Simulation summary

With PET-OMat-S (machine-learned potential), we obtain for CaPd3Au2 (R-3m) a bulk elastic modulus of 110 GPa.

With GGA-PBEsol, we obtain for a neutral Ba_Ca center in Ca2SrBa9 (P4/mmm) (relative to the pure elements, supercell of 24 atoms) a ΔEf of 0.02 eV.

With HSE06 hybrid DFT, we obtain for a Hf_Sc center in Cr4TaSc (F-43m) (sublattice concentration 1/4) an average DOS within approximately ±0.4 eV of the Fermi level of 0.382 states/eV per atom.

Calculations on the (10-10) surface of BaTaSe3 (P63/mmc) (6.1 Å film) with GAM yield an average DOS within approximately ±0.2 eV of the Fermi level of 0.526 states/eV per atom.

Calculations on TaP(100) (I4_1md) (8.3 Å thick) with GGA-PBEsol yield a calculated electronic band gap of 0.00 eV. Experimentally, bulk TaP (I41md) has a band gap of 0 eV (metallic, no gap).

Calculations on a Ge_Si center (site 2 of 2) in BaSi2 (C2/m) (sublattice concentration 1/16) with r2SCAN meta-GGA (remark: doubtful: the average over energy may be far from the value at the Fermi level itself, and can even change the other way) yield an average DOS within approximately ±0.4 eV of the Fermi level of 0.358 states/eV per atom.

With MACE-MPA-0 (machine-learned potential), we obtain for Al4PAs2Sb(100) (I-42m) (5.7 Å thick) a surface energy σ of 0.41 J/m².

With MS-PBEl, we obtain for PdPt2Ge4(11-20) (R-3m) (4.0 Å thick) a WF of 4.53 eV.

With DFT-LDA, we obtain for a Re_Mg center in α-Mg2C3 (with 6.25% rhenium) (remark: doubtful) a total spin moment per cell of 0.098 μ_B and a largest local spin magnetic moment μ_spin of 0.044 μ_B.

With GGA-PBEsol, we obtain for Au18Cu17Ag (R3m) an average DOS within approximately ±0.4 eV of the Fermi level of 0.313 states/eV per atom.

Calculations on Mg6PtGa2 (P-62m) with PET-OMat-S (machine-learned potential) yield a lowest zone-centre optic mode frequency (negative when imaginary) of 64.20 1/cm.

Calculations on Sc2GeO5 (I4_1/amd) with r2SCAN meta-GGA yield a hole conductivity effective mass (directional harmonic mean) of 0.776 m_e, a G_VRH of 81.17 GPa, a VRH Young's modulus of 209.1 GPa, a C11 of 330.0 GPa, a C12 of 118.3 GPa and a C13 of 108.5 GPa.

Calculations on a Ga_Au center (site 1 of 4) in ZnAu9Mg2 (P4/mmm) (sublattice concentration 1/18) with WC (remark: doubtful) yield an average DOS within approximately ±0.4 eV of the Fermi level of 0.297 states/eV per atom.

Calculations on the (100) surface of Sc2ZrAl5 (I4/mmm) (6.1 Å film) with SevenNet-0 (machine-learned potential) yield a surface energy σ of 1.35 J/m².

Calculations on Nb2Ta2Hf(0001) (R-3m) (9.5 Å thick) with BEEF-vdW yield an average DOS within approximately ±0.2 eV of the Fermi level of 1.448 states/eV per atom.

With r2SCAN-L, we obtain for Ta substituting for Sc in rock-salt ScSe (Fm-3m) (1 in 16) (remark: doubtful: it includes the strain energy of another functional's geometry) a ΔE_sub of 3.41 eV.

With HISS, we obtain for CdCN2 (R-3m) a calculated minimum direct band gap of 4.337 eV.

With HSE06 hybrid DFT, we obtain for a (10-10) film of ScCoGe (about 11 Å thick (on the ordered crystal's own axes), with Hf for the outermost Sc) (remark: doubtful) a WF of 4.06 eV.

Calculations on a (0001) film of Mg2CuAl (about 13 Å thick (on the ordered crystal's own axes), with Ca for the outermost Mg) with DFT-LDA yield a WF of 2.22 eV.

Calculations on AuPdSrAs2(100) (P4/nmm) (6.7 Å thick) with HSE06 hybrid DFT yield a calculated electronic band gap of 0.00 eV.

With GGA-PBEsol, we obtain for Pd (R-3m) an average DOS within approximately ±0.2 eV of the Fermi level of 2.242 states/eV per atom and an average Fermi velocity of 2.364 10⁵ m/s.

Calculations on Si6CSn4Ge (P1) with SevenNet-0 (machine-learned potential) yield an E_f of 0.26 eV atom⁻¹.

With HSE06 hybrid DFT, we obtain for a C_P center in a sheet of CaPS3 (sublattice concentration 1/6) (remark: doubtful: the cell's symmetry or starting geometry may have kept it from a lower structure) an ionization potential of 7.37 eV.

Calculations on a neutral I vacancy (site 2 of 4) in TlAlI4 (P21/c) (24-atom cell) with GGA-PBEsol yield a total spin moment per cell of 1 μ_B and a largest local spin magnetic moment μ_spin of 0.289 μ_B.